First-principles data

Task: estimate the DFT-r2SCAN result for ordered HgS0.5Se0.5 (P-4m2, #115) (remark: without LO-TO splitting).
Answer: highest optical phonon frequency at Γ 224 cm^-1

Q: What does PET-OMat-S (machine-learned potential) give for KCdSb (P6_3mc, #186)?
A: The V/N is 41 Å^3/atom.

Q: What does DFT-PBE give for NbZr3C2Ge2 (Cmm2, #35)?
A: The V/N is 20 Å^3/atom.

Q: What does DFT-PBEsol give for Al2CTe (R3m, #160)?
A: The calculated band gap is 0.0 eV.

Q: What does DFT-r2SCAN give for FeTaO4 (F222)?
A: The net magnetic moment μ is 0.0 μB per atom.

Q: What does PBE+D3(BJ) give for MgS (F-43m) (+1.5% uniaxial strain along [111])?
A: The strain energy per atom is 1.180 meV per atom and the uniaxial normal stress (compression negative) is 1.154 GPa.

Q: What does WC give for HfWB (P3m1, #156)?
A: The V/N is 15 Å^3/atom.

Q: What does DFT (LDA) give for MgGaInO4 (Imma, #74)?
A: The CBM effective mass is 0.26 m_0.

Task: estimate the DFT-PBE result for Li4CuFeO4 (P2/m).
Answer: electronic density of states near the Fermi level (within about 0.2 eV) 0.213 states/eV per atom and spin polarisation near the Fermi level -98.83 %

Q: What does DFT (LDA) give for Nb2O4Se (C2/m, #12) (P = 6 GPa)?
A: The electronic density of states near the Fermi level (within about 0.2 eV) is 0.399 states/eV per atom.

Task: estimate the optB88-vdW result for In2SSeTe (R3m) (on the lattice of Sb2SSeTe).
Answer: electronic density of states near the Fermi level (within about 0.2 eV) 0.259 states/eV per atom

Q: What does rev-vdW-DF2 give for ordered MoS0.25Te1.75 (Pm, #6) (applied [100]–[001] shear of +2.4%)?
A: The strain energy per atom is 0.818 meV per atom and the shear stress component is 0.449 GPa.

Task: estimate the GFN1-xTB (tight binding) result for TiS3 (P2_1/m, #11) (-0.75% biaxial strain parallel to (001)) (remark: doubtful).
Answer: strain energy per atom 0.901 meV per atom and mean in-plane stress σ_∥ (positive = tensile) -1.216 GPa

Q: What does DFT-PBEsol give for MgZnCo2F10 (C2)?
A: The maximum site-projected spin moment is 3.096 μ_B.

Task: estimate the DFT-PBEsol result for VIr2NbO8 (Pm).
Answer: formation enthalpy -1.7 eV/atom

Q: What does PBE0 give for Mo4SSe7 (Pm) (+3% biaxial strain in the (001) plane)?
A: The calculated smallest direct gap is 2.099 eV.

Q: What does DFT (LDA) give for B2 YRh (Pm-3m) (-2.25% uniaxial strain along [001]) (remark: without LO-TO splitting)?
A: The highest optical phonon frequency at Γ is 152 cm^-1.

Q: What does DFT-PBE give for Ag2TaNbO6 (R-3, #148)?
A: The calculated band gap is 1.6 eV.

Task: estimate the HSE06@PBE result for hexagonal BN (+1.5% biaxial strain parallel to (0001)).
Answer: calculated band gap 4.7 eV
Experimentally, unstrained BN (hexagonal, P63/mmc) has a band gap of 6.4 eV (approximate).

Q: What does rev-vdW-DF2 give for HfSSe (P2/m, #10) (-1.5% biaxial strain parallel to (100))?
A: The lowest optical-branch frequency at the BZ center (negative for an imaginary mode) is 37.07 cm^-1.

Q: What does rigid-ion Morse (force field) give for ordered Zr0.75Ti0.25O2 (I-42m, #121) (-1% biaxial strain parallel to (001))?
A: The strain energy per atom is 4.461 meV per atom and the mean in-plane stress σ_∥ (positive = tensile) is -6.495 GPa.

Task: estimate the HSEsol result for MoSSe (P-6m2) (-1% uniaxial strain along [11-20]).
Answer: calculated smallest direct gap 1.483 eV

Task: estimate the DFT-PBE result for monoclinic LiYO2 (P2_1/c, #14) (+2.4% biaxial strain parallel to (001)).
Answer: cell parameter a 6.398 Å, unit-cell edge length b 6.278 Å, c-axis length 6.305 Å, theoretical density 3.922 g cm⁻³, mean nearest-neighbour (NN) spacing 2.018 Å and smallest first-neighbour distance of lithium 1.920 Å
In the lab, LiYO2 (P21/c) shows a = 6.116, b = 6.189, c = 6.197 Å (structure determination, on the paper's own axes). In the lab, unstrained LiYO2 (phase not stated) shows a density of 4.12 g/cm³.

Task: estimate the DFT-PBE result for CaCu5-type LaCu5 (P6/mmm).
Answer: calculated band gap 0.0 eV
In the lab, it shows a band gap of 0 eV (Haucke compound, a metal, no gap).